CaO8Sc4Sr (F-43m, cubic) was studied in DFT-r2SCAN (remark: without LO-TO splitting), where its highest phonon wavenumber at q = 0 (without LO–TO splitting) equals 648 cm^-1.
Within DFT-HSE06, AlPbPt (F-43m, cubic) (remark: without LO-TO splitting) is found to have a highest phonon wavenumber at q = 0 (without LO–TO splitting) of 191 cm^-1.
Within DFT-PBEsol, SrHg3Ga (I4mm) (-0.75% uniaxial strain along [100]) (remark: without LO-TO splitting) is found to have a highest phonon wavenumber at q = 0 (without LO–TO splitting) of 182 cm^-1.
Within DFT-PBEsol, InAl2N3 (Imm2) (remark: without LO-TO splitting) is found to have a highest phonon wavenumber at q = 0 (without LO–TO splitting) of 719 cm^-1.
Within rVV10, BrI3Mg2 (Pm, monoclinic) (remark: without LO-TO splitting) is found to have a highest phonon wavenumber at q = 0 (without LO–TO splitting) of 258 cm^-1.
Hf2Mo3Pt (R-3m) was studied in PET-OMAD-S (machine-learned potential) (remark: without LO-TO splitting), where its highest phonon wavenumber at q = 0 (without LO–TO splitting) equals 296 cm^-1.
Be3Mg2STe4 (R3m, rhombohedral) was studied in DFT-r2SCAN (remark: without LO-TO splitting), where its highest phonon wavenumber at q = 0 (without LO–TO splitting) equals 589 cm^-1.
Within DFT-PBEsol, Mg2STe4Zn3 (R3m, rhombohedral) (+1.5% biaxial strain parallel to (11-20)) (remark: without LO-TO splitting) is found to have a highest phonon wavenumber at q = 0 (without LO–TO splitting) of 344 cm^-1.
CuSnZr2 (P4/mmm, tetragonal) was studied in HSE12s (remark: without LO-TO splitting), where its highest phonon wavenumber at q = 0 (without LO–TO splitting) equals 248 cm^-1.
SrMgAgZn (R3m) was studied in MACE-MPA-0 (machine-learned potential) (remark: without LO-TO splitting), where its highest phonon wavenumber at q = 0 (without LO–TO splitting) equals 227 cm^-1.
Within DFT-r2SCAN, ScSi2Y (Amm2, orthorhombic) (cell parameters taken from YScGe2) (remark: without LO-TO splitting) is found to have a highest phonon wavenumber at q = 0 (without LO–TO splitting) of 326 cm^-1.
Within DFT-PBEsol, Ba2YAg5S6 (C2/m) (+1% biaxial strain in the (010) plane, other dimensions held) (remark: without LO-TO splitting) is found to have a highest phonon wavenumber at q = 0 (without LO–TO splitting) of 321 cm^-1.
W3TaN4 (Pm) was studied in DFT-PBEsol (remark: without LO-TO splitting), where its highest phonon wavenumber at q = 0 (without LO–TO splitting) equals 752 cm^-1.
CdI6Sn2 (C2/m, monoclinic) (uniaxial strain ε = +1% along [100]) was studied in r²SCAN+rVV10 (remark: without LO-TO splitting), where its highest phonon wavenumber at q = 0 (without LO–TO splitting) equals 141 cm^-1.
AlLaSe2 (Pmn21, orthorhombic) was studied in DFT-HSE06 (remark: without LO-TO splitting), where its highest phonon wavenumber at q = 0 (without LO–TO splitting) equals 348 cm^-1.
O8ScTaTi2 (I-4m2, tetragonal) was studied in PET-OMat-S+D3(BJ) (machine-learned potential) (remark: without LO-TO splitting), where its highest phonon wavenumber at q = 0 (without LO–TO splitting) equals 929 cm^-1.
Within PET-OMat-S (machine-learned potential), Ca2FN2 (C2/c, monoclinic) ((001)-plane biaxial strain: +2%, cell clamped out of plane) (remark: without LO-TO splitting) is found to have a highest phonon wavenumber at q = 0 (without LO–TO splitting) of 1192 cm^-1.
Within rev-vdW-DF2, lithium iodide (P-3m1, trigonal) (uniaxial strain ε = +0.5% along [1-100]) (remark: without LO-TO splitting) is found to have a highest phonon wavenumber at q = 0 (without LO–TO splitting) of 295 cm^-1. Experiment gives LiI (Fm-3m) a highest zone-centre phonon of 144 cm⁻¹ (film, far-infrared transmission).
Within DFT-HSE06, Cd2Ag3 (Immm) (-4.5% uniaxial strain along [001]) (remark: without LO-TO splitting) is found to have a highest phonon wavenumber at q = 0 (without LO–TO splitting) of 142 cm^-1.
Within DFT-r2SCAN, gadolinium orthogallate (R-3c, rhombohedral) (cell parameters taken from GdAlO3) (remark: without LO-TO splitting) is found to have a highest phonon wavenumber at q = 0 (without LO–TO splitting) of 834 cm^-1.
Within PET-OMat-S (machine-learned potential), Cd7MgS8 (P3m1, trigonal) (remark: without LO-TO splitting) is found to have a highest phonon wavenumber at q = 0 (without LO–TO splitting) of 317 cm^-1.
Within WC, stannite Cu2HgSiTe4 (I-42m, tetragonal) (remark: without LO-TO splitting) is found to have a highest phonon wavenumber at q = 0 (without LO–TO splitting) of 349 cm^-1.
AgMgZn (I4mm, tetragonal) was studied in PET-OMAD-S (machine-learned potential) (remark: without LO-TO splitting), where its highest phonon wavenumber at q = 0 (without LO–TO splitting) equals 255 cm^-1.
MnNb2Pt4V (Cmmm, orthorhombic) was studied in SevenNet-l3i5 (machine-learned potential) (remark: without LO-TO splitting), where its highest phonon wavenumber at q = 0 (without LO–TO splitting) equals 224 cm^-1.